DFT results

When Sn5Ge3Si4 [P3m1] (-3% uniaxial strain along [1-100]) is calculated with GFN1-xTB (tight binding), the strain energy per atom is 4.294 meV/atom and the uniaxial normal stress (compression negative) is -1.597 GPa. When Zn5S4Se [#160] is calculated with revTPSS, the calculated lowest direct band-gap energy E_dir is 1.823 eV. We ran PBE on MoCrGe2S2 [P2/m] and found that its DOS within ~0.4 eV of E_F is 0.581 states/eV per atom and its maximum site-projected spin moment is 1.644 μB. When MoCu [P4/mmm] is calculated with PBEsol, the compression modulus is 223 GPa. When Pb3SSe2 [#71] is calculated with HSE06, the calculated E_g is 0.9 eV. When BaSrHf2O6 [#25] (at 3 GPa) is calculated with r2SCAN, the CBM effective mass is 0.48 m_e. We ran PBE on Sr2TaO2S2 [#44] and found that its density is 5.375 g/cc, its mean nearest-neighbour (NN) spacing is 2.348 Å, its cell parameter a is 4.064 Å, its length of lattice vector b is 4.782 Å, its length of lattice vector c is 14.38 Å and its average distance from the Ta site to its 3 nearest neighbors is 2.003 Å. Experimentally, unstrained NiFe (alloy, Fm-3m) has an ordered moment of 2.6 μB (for Fe, neutron diffuse scattering). When L10 NiFe (+2% uniaxial strain along [001]) is calculated with LDA, the DOS within ~0.2 eV of E_F is 0.774 states/eV per atom, the average band velocity magnitude at E_F is 3.787 10⁵ m/s, the spin polarization ratio near the Fermi energy is -6.17 %, the maximum site-projected spin moment is 2.259 μB, the strain energy per atom is 2.979 meV/atom and the uniaxial normal stress (compression negative) is 4.685 GPa.